We ran DFT-r2SCAN on a (101) film of CuO (about 8 Å thick, with Se for the outermost O) (remark: doubtful) and found that its work function is 5.02 eV.
When the (100) face of NiPtGeSi (space group Pmn21, no. 31) (3.5 Å thick film) is calculated with DFT-r2SCAN (remark: doubtful: it includes the strain energy of another functional's geometry), the surface energy is 1.20 J/m².
When a neutral Pd-on-Co antisite in CoPdTe4 (space group P2/m) (under -1.6% of biaxial strain in the (001) plane ({10-10} on the underlying hexagonal axes), 24-atom cell) is calculated with DFT (LDA), the density of states within about 0.4 eV of the Fermi level is 0.434 states/eV per atom.
When a neutral vacant O site (site 8 of 14) in SiO2 (space group Cm, no. 8) (O-rich environment, 36 atoms per supercell) is calculated with TPSS (remark: doubtful: it includes the strain energy of another functional's geometry), the formation energy is 5.24 eV.
We ran DFT-r2SCAN on SnGeO4 (space group P2, no. 3) and found that its volume is 16.2 Å³ per atom.
When C replacing N in MoN (space group P63/mmc, no. 194) (1 in every 16 substituted) is calculated with DFT-PBE, the lattice constant a is 2.864 Å, the lattice constant c is 11.40 Å, the mean distance from the doped site to its 6 nearest neighbours is 2.166 Å and the change in volume per atom is 0.187 %.
We ran DFT-PBEsol on Se substituting for F in cubic SrF2 (space group Fm-3m) (1 in 16) and found that its calculated widest gap near the Fermi level is 4.306 eV and its calculated gap between filled and empty levels is 0.000 eV.
When the (11-20) surface of GaAlO3 (space group R-3) (4.9 Å film) is calculated with HSE06@PBE, the calculated band gap is 3.81 eV. Measurements on GaAlO3 (alloy, R-3c) find a band gap of 6.45 eV (film, XPS energy-loss onset).